[MS2] trigonal In₃NAsSb (P3m1), +1% uniaxial strain along [1-100], other dimensions held: theoretical band gap = 0.00 eV
[rev-vdW-DF2] tetragonal Al₃CuTi (I4mm): theoretical band gap = 0.00 eV
[HSE06 hybrid DFT] rhombohedral PdTaS₂ (R-3m), on the lattice of VPdS2: theoretical band gap = 0.00 eV
[HSE06 hybrid DFT] monoclinic ordered ZnS₀.₂₅Se₀.₇₅ (Cm): theoretical band gap = 2.56 eV
[M06] AgHg2InSe2S2 (Fmm2): theoretical band gap = 1.18 eV
[HSE06 hybrid DFT] tetragonal ZrHfN₂O (I4mm), at 6 GPa: theoretical band gap = 2.90 eV
[r2SCAN meta-GGA] tetragonal Al₂BeSiN₄ (I-42m): theoretical band gap = 4.04 eV
[DFT (PBEsol)] hexagonal Hf₄SiC₂P (P-6m2): theoretical band gap = 0.00 eV
[evGW0@PBEsol] tetragonal CdAgNaGeO₄ (I-4): theoretical band gap = 2.19 eV
[r2SCAN+D3(BJ)] rhombohedral CsIO₃ (R3m): theoretical band gap = 3.43 eV [experiment: band gap 4.2 eV (powder)]
[HISS] MoAlSi (P3212), on the lattice of TaAlSi: theoretical band gap = 0.00 eV
[LC-ωPBE] MgTe (F-43m), +2.4% uniaxial strain along [110]: theoretical band gap = 7.73 eV [experiment: unstrained MgTe (F-43m): band gap 3.5 eV (quoted in the Experimental column of Table 1)]
[AM05] trigonal SnIn₂STe₂ (P3m1), on the lattice of In2GeSTe2: theoretical band gap = 0.00 eV
[HSE06 hybrid DFT] tetragonal HfAg₂LiNaS₄ (P-42m), +2% biaxial strain in the (001) plane: theoretical band gap = 2.79 eV
[TPSS] TiHfSi2 (Pmc21), on the lattice of TiNbSi2: theoretical band gap = 0.00 eV
[HSE06 hybrid DFT] trigonal La₂SeSHF (P3m1), 1 + 1 superlattice: theoretical band gap = 2.79 eV